Crystal; Symmetry; Case; Method; Remark; Bulk modulus [GPa]; experiment
CsRbH2; R-3m; -; PET-MAD-S 1.6 (machine-learned potential); -; 11; -
ordered GeS₁.₅Se₀.₅; P3m1; -; MACE-MPA-0+D3(BJ) (machine-learned potential); -; 48; -
PdFe; P3̄m1; -; EAM (force field); -; 148; -
ordered HgS₀.₅Se₀.₅; P3m1; -; Stillinger-Weber (force field); -; 59; -
rock-salt SrO; Fm-3m; -; PET-OMAD-S (machine-learned potential); -; 88; bulk modulus 88 GPa (rocksalt, adiabatic)
YGaSi; P6̄2m; -; SevenNet-l3i5 (machine-learned potential); -; 70; -
ScAlO3; Imma; -; SevenNet-0 (machine-learned potential); -; 210; ScAlO3 (Pnma): bulk modulus 218 GPa (isothermal equation of state from diffraction to 5.2 GPa)
SnTiSi₂O₈; Cmmm; -; PBE; -; 229; -
YInN₂; R3̄m; -; PET-OMat-S (machine-learned potential); -; 155; -
MgZn₂Se₃; P3m1; -; LDA; -; 67; -
ordered InP₀.₇₅As₀.₂₅; Cm; -; PET-OMat-S (machine-learned potential); -; 55; -
TiPt₂Pd; P4mm; -; MACE-MPA-0 (machine-learned potential); -; 205; -
Cr₂Nb₂C₃Si; P3m1; -; PET-OMat-S (machine-learned potential); -; 209; -
TiPtSi; F4̄3m; -; PBE; -; 165; -
antimony(III) sulfide (Sb₂S₃); R3̄m; -; PET-OMat-S+D3(BJ) (machine-learned potential); -; 39; Sb2S3 (Pnma): bulk modulus 27.2 GPa (300 K, synchrotron powder XRD)
ordered Na₀.₅Li₀.₅S; P3m1; P3m1 chemical order, 75% hetero-pairs; MACE-MPA-0 (machine-learned potential); -; 26; -
ordered GaP₀.₆As₀.₄; Imm2; -; PBEsol; -; 78; -
Ti₅Al₃N₈; C2/m; -; PET-OMat-S (machine-learned potential); -; 259; -
YGa2AlN4; Pm; -; PET-OMAD-S+D3(BJ) (machine-learned potential); -; 163; -
CaSnMoO6; P312; -; MACE-MPA-0 (machine-learned potential); -; 95; -
IrPt₅GeSi₅; Pm; -; PET-OMat-S (machine-learned potential); -; 175; -
CuCrTe₂; P4̄m2; -; SevenNet-0 (machine-learned potential); -; 46; -
WCoCu; P3₁12; -; MACE-MPA-0 (machine-learned potential); -; 229; -
cubic zinc(II) sulfide; -; -; r²SCAN; -; 77; bulk modulus 75 GPa (zincblende)
Cd2In3GaO8; R-3m; -; MACE-MPA-0 (machine-learned potential); -; 131; -
molybdenum diphosphide (MoP₂); C2/m; -; SevenNet-0 (machine-learned potential); -; 174; MoP2 (Cmc21): bulk modulus 238 GPa (equation-of-state fit to compression data)
fcc nickel; -; -; EAM (force field); -; 181; bulk modulus 186 GPa (isothermal)
FeCoPt2B4; Pm; -; SevenNet-l3i5 (machine-learned potential); doubtful: it relaxed to a cell whose proportions differ from the given one's by over 8%; 257; -
cubic perovskite barium metastannate; -; Pmmm prior to relaxation; rigid-ion Morse (force field); -; 154; bulk modulus 176 GPa (cubic perovskite, powder, 300 K, high-pressure synchrotron x-ray diffraction)
MgCu₃O₄; Pm; -; SevenNet-l3i5 (machine-learned potential); -; 89; -
Cd3MgZn2O6; P31m; -; PBEsol; -; 113; -
pyrite-type platinum diphosphide; Pa3̄; -; PBE; -; 177; -